Simulation summary

PET-MAD-S 1.6 (machine-learned potential) gives AgAl2SrZn (space group #44) a mean atomic volume of 21.4 Å3/atom.
hybrid DFT (HSE06) gives BaSrAsI (space group R3m) (+0.8% biaxial strain in the (11-20) plane) a mean atomic volume of 39.6 Å3/atom.
DFT (PBEsol) gives TiGe2 (space group P6222) a mean atomic volume of 15.5 Å3/atom. Experiment gives TiGe2 (Fddd) a volume of 15.97 Å³/atom (diffraction).
DFT (PBEsol) gives Al6P2AsSb3 (space group P3m1) (-1.5% biaxial strain in the (11-20) plane) a mean atomic volume of 24.5 Å3/atom.
MACE-MPA-0 (machine-learned potential) predicts that AuGaV4 (space group #65) has a mean atomic volume of 14.6 Å3/atom.
PET-OMAD-S (machine-learned potential) gives CdB2GeO6 (space group R-3) a mean atomic volume of 9.7 Å3/atom.
PET-OMat-S (machine-learned potential) gives YHfPt4Si2 (space group P-6m2) a mean atomic volume of 17.6 Å3/atom.
r2SCAN+D4 gives P2O (space group Pnma) a mean atomic volume of 14.9 Å3/atom.
vdW-DF-cx predicts that Hf3IrZr2 (space group #166) has a mean atomic volume of 20.8 Å3/atom.
DFT (PBEsol) gives BeMn2O3 (space group Imm2) (remark: not the ground state) a mean atomic volume of 10.7 Å3/atom.
GFN1-xTB (tight binding) gives GeSi2 (space group Imma) (-1% uniaxial strain along [010]) a mean atomic volume of 22.6 Å3/atom.
PET-OMat-S+D3(BJ) (machine-learned potential) gives I6SnSr2 (space group #12) ((001) plane strained biaxially by -1.5%) a mean atomic volume of 42.8 Å3/atom.
DFT (r2SCAN) gives RhCu4 (space group I4/m) a mean atomic volume of 12.0 Å3/atom.
r2SCAN+rVV10 predicts that HTeY (space group #187) (uniaxially strained by -3.6% along [0001]) has a mean atomic volume of 19.0 Å3/atom.
DFT (r2SCAN) predicts that NiAs-type baria (space group #194) (uniaxially strained by -2.4% along [1-100]) has a mean atomic volume of 20.4 Å3/atom.
DFT (r2SCAN) predicts that AuPd3W2 (space group #25) (uniaxially strained by +1.6% along [001]) has a mean atomic volume of 15.3 Å3/atom.
DFT (r2SCAN) gives CsNaTe (space group #129) a mean atomic volume of 40.6 Å3/atom.
DFT (LDA) gives CoMg (space group #123) a mean atomic volume of 13.1 Å3/atom. Experiment gives CoMg (Fd-3m) a volume of 15.57 Å³/atom (diffraction).
PET-MAD-S 1.6 (machine-learned potential) gives GeTi2 (space group #129) a mean atomic volume of 16.4 Å3/atom.
DFT (r2SCAN) gives ordered SnS0.25Te0.75 (space group #166) a mean atomic volume of 30.2 Å3/atom.
DFT (PBEsol) predicts that ordered Cd0.125Hg0.5Zn0.375S (space group #160) has a mean atomic volume of 22.9 Å3/atom.
DFT (r2SCAN) predicts that Al3GaIn2Sb6 (space group #156) has a mean atomic volume of 31.2 Å3/atom.
r2SCAN+D3(BJ)-ATM predicts that Ir2MoTiY (space group #119) has a mean atomic volume of 19.1 Å3/atom.
DFT (LDA) predicts that MgZrRh (space group P4/nmm) has a mean atomic volume of 17.4 Å3/atom.
SevenNet-l3i5 (machine-learned potential) gives As4HgSc4Se (space group #160) (uniaxially strained by +3% along [11-20]) a mean atomic volume of 29.2 Å3/atom.
SevenNet-l3i5+D3(BJ) (machine-learned potential) gives GeO6SSr (space group #149) a mean atomic volume of 11.9 Å3/atom.
AM05 gives PdSr2 (space group #139) a mean atomic volume of 33.7 Å3/atom.
HISS predicts that AlFeLa2O6 (space group #87) (remark: not the ground state) has a mean atomic volume of 11.3 Å3/atom.
DFT (r2SCAN) predicts that GaMn2Ta (space group #123) has a mean atomic volume of 13.7 Å3/atom.
hybrid DFT (HSE06) gives CCsNO (space group #160) a mean atomic volume of 27.6 Å3/atom.
r2SCAN+D3(BJ)-ATM gives ordered ZrRhAs0.5P0.5 (space group #115) a mean atomic volume of 18.0 Å3/atom.
PET-OMAD-S (machine-learned potential) predicts that CuLi5 (space group #123) has a mean atomic volume of 17.0 Å3/atom.